First-principles data

compound & space group & case & functional & remark & result & experimental value \\
\hline
Mg4LaAl3 & P4/mmm & -3% biaxial strain in the (100) plane & r²SCAN & - & N(E) within ~0.2 eV of E$_F$ 0.322 states/eV per atom; elastic strain energy 14.31 meV per atom; mean in-plane stress (negative in compression) -3.318 GPa & - \\
rhombohedral InOSc$_2$ & R$\bar{3}$m & - & HSE & - & volume 16.7 Å^3/atom & - \\
triclinic copper metavanadate (CuV$_2$O$_6$) & P$\bar{1}$ & +1% uniaxial strain along [001] & r²SCAN & - & largest atomic spin magnetic moment 0.664 μB; elastic strain energy 0.273 meV per atom; uniaxial tensile stress (negative in compression) 0.656 GPa & CuV2O6 (P-1): ordered moment 0.72 μB (for Cu, assuming one of two possible magnetic structures, extrapolated to 0 K, by neutron diffraction, on a powder) \\
hexagonal AlAuNb & P6$_3$/mmc & - & HSE & - & volume 16.6 Å^3/atom & - \\
LaPt4Si & Cmmm & - & HSE & doubtful: it includes the strain energy of another functional's geometry & E$_f$ -1.08 eV per atom & - \\
Nb4Ta3Mo2 & P-3m1 & at 4 GPa & HSE & doubtful & N(E) within ~0.2 eV of E$_F$ 0.831 states/eV per atom & - \\
monoclinic benzene chromium tricarbonyl (C$_9$H$_6$CrO$_3$) & P2$_1$/m & at 1 GPa & HSE06+D3 & - & calculated VBM–CBM gap 4.28 eV & - \\
tetragonal CoPt$_4$Zn & P4/mmm & - & GGA-PBEsol & - & speed of sound (longitudinal, polycrystalline) 4.561 km/s; speed of sound (shear waves, polycrystal) 2.291 km/s; elastic Debye temperature θ$_D$ 317.6 K & - \\
tetragonal Cd$_2$HgMgS$_4$ & I$\bar{4}$2m & - & GGA-PBEsol & - & B$_0$ 60 GPa & - \\
trigonal AuIn$_9$Ni$_5$ & P31m & - & HSE & - & N(E) within ~0.4 eV of E$_F$ 0.230 states/eV per atom & - \\
monoclinic Te$_5$Tl$_2$ & C2/m & - & HSE & - & calculated VBM–CBM gap 0.00 eV & - \\
trigonal Ag$_2$BiIn$_5$Ni$_2$ & P3m1 & -1.5% biaxial strain in the (0001) plane & BEEF-vdW & - & N(E) within ~0.2 eV of E$_F$ 0.470 states/eV per atom & - \\
rhombohedral GdInS$_2$ & R$\bar{3}$m & - & r²SCAN & - & E$_f$ -1.59 eV per atom & - \\
SSeTi & - & freestanding sheet & GFN1-xTB (tight binding) & without LO-TO splitting & maximum zone-center phonon frequency (no LO-TO splitting) 307 cm⁻¹ & - \\
rhombohedral GaHfS$_2$ & R$\bar{3}$m & - & WC & doubtful: it includes the strain energy of another functional's geometry & E$_f$ -1.06 eV per atom & - \\
LaSH & P-6m2 & - & GGA-PBEsol & - & electron effective mass 0.37 m_e & - \\
orthorhombic strontium titanate (SrTiO$_3$) & Amm2 & - & SevenNet-l3i5+D3(BJ) (machine-learned potential) & - & energy difference ΔE with respect to the P4mm phase -0.01 meV per atom & - \\
Au2Ga & Fm-3m & - & GGA-PBEsol & - & volume 18.6 Å^3/atom & Au2Ga (Cmc21): volume 16.81 Å³/atom (diffraction) \\
Cu8Sn3 & C2/m & - & r²SCAN & - & elastic Debye temperature θ$_D$ 215.6 K & - \\
rhombohedral Al$_4$Pt$_2$Ti & R$\bar{3}$m & - & GGA-PBEsol & - & net spin moment 0.10 μ_B/atom & - \\
rhombohedral Al$_3$GaIn$_3$P$_7$ & R3m & - & HSE & - & volume 22.6 Å^3/atom & - \\
orthorhombic GaInPSb & Pmmm & on the lattice of InGaAsSb & GGA-PBEsol & - & N(E) within ~0.2 eV of E$_F$ 0.501 states/eV per atom; average Fermi velocity 6.947 10⁵ m/s & - \\
orthorhombic Au$_6$Hf$_3$Ti & Amm2 & - & r²SCAN & - & calculated density 15.95 g/cc; nearest-neighbor distance averaged over all atoms 2.851 Å; a-axis lattice constant 4.941 Å; cell length b 4.942 Å; c 15.05 Å; Au-site bond length averaged over the 10 nearest neighbours 2.912 Å & - \\
trigonal Fr$_2$H$_6$Ti & P$\bar{3}$m1 & on the lattice of Fr2HfH6 & HSE & - & calculated VBM–CBM gap 3.02 eV & - \\